r2SCAN+rVV10 gives InPdCu2Sn8 [I4/mmm] a volume per atom of 23.9 Å3/atom. CHGNet 0.3.0 (machine-learned potential) gives CrTiSi3C5 [P3m1] (-1% (0001) biaxial strain) a lowest q = 0 optical phonon frequency ν_opt (minus sign if imaginary) of 77.11 1/cm. GGA-PBEsol predicts that SrThCl6 [R-3] (remark: doubtful) has a hole conductivity effective mass (directional harmonic mean) of 3.651 m₀. r²SCAN predicts that TaVSiC3 [P3m1] has a formation energy of -0.07 eV/atom. r²SCAN gives platinum monogermanide [C2/m] (at 2 GPa) an electronic DOS in a window of about ±0.2 eV centered on the Fermi energy of 0.392 states/eV per atom. SevenNet-0 (machine-learned potential) predicts that AgNiSb2 [P-3m1] has a volume per atom of 21.2 Å3/atom. MACE-MPA-0+D3(BJ) (machine-learned potential) predicts that Y2O2BrI [P4mm] (remark: doubtful: it relaxed to a cell whose proportions differ from the given one's by over 8%) has an incompressibility of 56 GPa. HSE06 predicts that Li2MgSnSe4 [P2/m] has a calculated minimum direct energy gap of 0.937 eV. Experiment gives Li2MgSnSe4 (orthorhombic diamond-like, Pmn21) a band gap of 2.62 eV (powder, 300 K, UV-vis-NIR diffuse reflectance). N12 predicts that Ge2Sn4Se5Te [P3m1] (-1.5% biaxial strain in the (11-20) plane, other dimensions held) has a strain-induced change in total energy of 3.549 meV atom⁻¹ and an average of the two in-plane principal stresses (tension taken as positive) of -1.279 GPa. rVV10 predicts that Nb5VMo2 [C2] (under uniaxial strain of -4.5% in the [100] direction) has an electronic DOS in a window of about ±0.2 eV centered on the Fermi energy of 0.957 states/eV per atom. GGA-PBEsol predicts that Hf2PdAl3 [R-3m] has a C33 of 271.4 GPa, a C44 of 79.20 GPa, a free-carrier plasma energy averaged over all directions of 3.603 eV, an ω_p (basal plane) of 3.360 eV, a ħω_p,c of 4.047 eV and a direction-averaged ρλ of 14.89 10⁻¹⁶ Ω m². LDA predicts that Cr4PtGaS8 [F-43m] has an electronic DOS in a window of about ±0.4 eV centered on the Fermi energy of 0.505 states/eV per atom, a spin polarization near the Fermi level of 48.04 % and a highest spin moment of any atom of 2.738 Bohr magnetons. r2SCAN+D4 predicts that cesium hexafluorobromate [R-3m] (+0.75% (11-20) biaxial strain) has a strain-induced change in total energy of 0.165 meV atom⁻¹ and an average of the two in-plane principal stresses (tension taken as positive) of 0.170 GPa. r²SCAN predicts that SnHfSi2O8 [C2/m] has a formation energy of -2.74 eV/atom. r²SCAN predicts that TiHfNbC3 [Imm2] has a formation energy of -0.96 eV/atom. HSE06+D3 gives chlorine azide [Cmc21] (at 2 GPa) a calculated E_gap of 3.68 eV. r2SCAN+rVV10 gives W2SeS2Te [Cm] (-0.5% uniaxial strain along [001]) (remark: without LO-TO splitting) a highest-frequency Γ mode without LO–TO splitting of 418 1/cm. HSE06 gives Ti6C3N2 [C2/m] an electronic DOS in a window of about ±0.4 eV centered on the Fermi energy of 0.276 states/eV per atom. HSE06 gives LaCoP [I41md] a lowest q = 0 optical phonon frequency ν_opt (minus sign if imaginary) of 80.07 1/cm. PET-OMAD-S (machine-learned potential) gives TiRuW2N4 [Amm2] a volume per atom of 10.0 Å3/atom. HSE06 gives BaMgPt2Zn [I-4m2] a C33 of 114.8 GPa, a C44 of 33.28 GPa, a Hill-averaged Poisson ratio of 0.331, a polycrystalline longitudinal sound velocity of 3.459 km s⁻¹, a transverse elastic wave velocity in the polycrystal of 1.737 km s⁻¹ and a Debye characteristic temperature from elastic data of 207.3 K. r²SCAN predicts that Cs2KZrOH5 [I4mm] (remark: without LO-TO splitting) has a highest-frequency Γ mode without LO–TO splitting of 1460 1/cm. HSE06+D3(BJ) predicts that BiPTe2IBr [Pm] has a volume per atom of 30.7 Å3/atom. GGA-PBEsol gives ordered Al0.25Ga0.75OF [P-6m2] a hole conductivity effective mass (directional harmonic mean) of 2.308 m₀, a G_Hill of 65.62 GPa, an E_VRH of 173.3 GPa, a C11 of 265.3 GPa, a C12 of 173.2 GPa and a C13 of 41.08 GPa. HSE06 gives Y2IrAgC [P4/mmm] an incompressibility of 123 GPa. PET-OMat-S (machine-learned potential) gives NbPd2 [Immm] (-1% biaxial strain in the (100) plane) (remark: without LO-TO splitting) a highest-frequency Γ mode without LO–TO splitting of 194 1/cm. PET-OMAD-S (machine-learned potential) predicts that HgTlAlSeTe3 [P1] has a formation energy of -0.25 eV/atom. GGA-PBEsol predicts that NbPt3 [P63/mmc] has a formation energy of -0.67 eV/atom. PET-MAD-S 1.6 (machine-learned potential) predicts that Ta6CN5 [P-31m] has a C44 of 184.2 GPa, a Hill-averaged Poisson ratio of 0.223, a polycrystalline longitudinal sound velocity of 5.801 km s⁻¹, a transverse elastic wave velocity in the polycrystal of 3.463 km s⁻¹ and a Debye characteristic temperature from elastic data of 518.2 K. r²SCAN predicts that YRu2Ga3 [P6/mmm] has a room-temperature resistivity of 73.4 μΩ cm. GGA-PBEsol predicts that RbBrF [I4/mmm] has a volume per atom of 26.2 Å3/atom. GGA-PBEsol gives ε-Ag3Sn [Pmmn] (+2% (001) biaxial strain) (remark: doubtful) a strain-induced change in total energy of 5.375 meV atom⁻¹.